Simulation summary

| Compound | Space group | Case | lab value | Method | Remark | Result |
|---|---|---|---|---|---|---|
| Ta3ZrNb2Sn2 | Pmm2 | - | - | LAK | - | theoretical band gap 0.0 eV |
| InAl3O6 | R3, no. 146 | - | - | MACE-MPA-0 (machine-learned potential) | - | bulk modulus 202 GPa |
| Ti2CrN3 | Immm, no. 71 | (001)-oriented surface, 17.5 Å thick film | - | PBEsol | - | surface energy 2.8 J/m2 |
| CdZn3S3Se | R3m | - | - | MACE-MPA-0 (machine-learned potential) | - | bulk modulus 61 GPa |
| Ga4SbP3 | P-43m, no. 215 | - | - | LDA | - | density 4.764 g/cm³; mean distance to the nearest neighbour 2.390 Å; lattice constant a 5.562 Å; mean distance from Ga to its 4 nearest neighbours 2.410 Å |
| indium(III) arsenide | - | - | a = 6.06 Å (cubic), density 5.66 g/cm³ (300 K) | LDA | - | lattice constant a 6.028 Å; density 5.755 g/cm³; mean distance to the nearest neighbour 2.610 Å; mean distance from As to its 4 nearest neighbours 2.610 Å |
| RbNaH2O2 | Pm, no. 6 | N_O center (6-fold site), substitution level 1/12 | - | PBE+D3(BJ) | - | net spin moment of the cell 1 μB; largest spin moment on one atom 0.593 μB |
| Li2MnFeV2O8 | C2/m, no. 12 | - | - | MACE-MPA-0 (machine-learned potential) | - | volume 12 Å³/atom |
| HfTa2C3 | P-3m1, no. 164 | - | - | PET-OMat-S (machine-learned potential) | - | elastic constant C44 217.4 GPa; Poisson's ratio (Hill average) 0.228 |
| LiIrGa2 | Fm-3m, no. 225 | - | - | r2SCAN | - | density of states within about 0.2 eV of the Fermi level 0.355 states/eV per atom; mean Fermi velocity 8.715 10⁵ m/s |
| WMoAgAl5 | P4/mmm, no. 123 | - | - | PBE | doubtful: the average over energy may be far from the value at the Fermi level itself, and can even change the other way | density of states within about 0.4 eV of the Fermi level 0.228 states/eV per atom |
| WMoSe4 | Pmma, no. 51 | two-dimensional structure, thickness 1 layer | bulk WMoSe4 (alloy, P63/mmc): smallest direct gap 1.6 eV (80 K, reflectance) | HSE06@PBE | - | theoretical smallest direct gap 2.064 eV |
| NaLi5 | P-62m, no. 189 | - | - | LDA | doubtful: it includes the strain energy of another functional's geometry | energy of mixing from Na and Li in the P63/mmc structure 32.59 meV/atom |
| SnGe2Te3 | Cm, no. 8 | (010)-oriented surface, 8.6 Å thick film | - | HSE06 | - | theoretical smallest direct gap 1.286 eV |
| WRh3 | P63/mmc, no. 194 | (0001)-oriented surface, 6.5 Å thick film | - | PBEsol | - | work function 5.3 eV |
| B3N2P | P3m1, no. 156 | (11-20)-oriented surface, 6.9 Å thick film | - | r2SCAN | - | theoretical band gap 0.5 eV |
| SnGeHf2O6 | - | two-dimensional structure | - | r2SCAN | doubtful | electron affinity 2.7 eV |
| Ni3Sn2Sb2 | C2/m, no. 12 | (001)-oriented surface, 5.1 Å thick film | - | PBEsol | - | density of states within about 0.2 eV of the Fermi level 0.573 states/eV per atom |
| PtSeTe | P3m1, no. 156 | two-dimensional structure, 2 layers thick | - | PBE+D3(BJ) | - | cleavage energy 0.9 J/m2 |
| W2ReS6 | Cm | sheet, 2 layers | - | optB88-vdW | - | work function 4.0 eV |
| Ga7Te10 | R32 | neutral Ga vacancy (site 1 of 3), 34-atom cell | - | PBE | - | net spin moment of the cell 1 μB; largest spin moment on one atom 0.050 μB |
| Al2PAs | R3m, no. 160 | - | - | TPSS | - | hole mass (harmonic mean over directions) 0.293 m_e |
| In4YGaAl6N12 | P1 | neutral N vacancy (site 8 of 12), 24-atom cell, from the pure elements | - | PBE | doubtful: it includes the strain energy of another functional's geometry | formation energy 4.5 eV |
| Y2TaNbO8 | P1, no. 1 | - | - | PBEsol | - | hole mass (harmonic mean over directions) 1.835 m_e; shear modulus (Hill average) 83.25 GPa; Young's modulus (Hill average) 212.2 GPa; highest zone-centre vibration of the computed cell 768.5 cm⁻¹; energy of mixing from YNbO4 and YTaO4 in the P21 structure 0.365 meV/atom |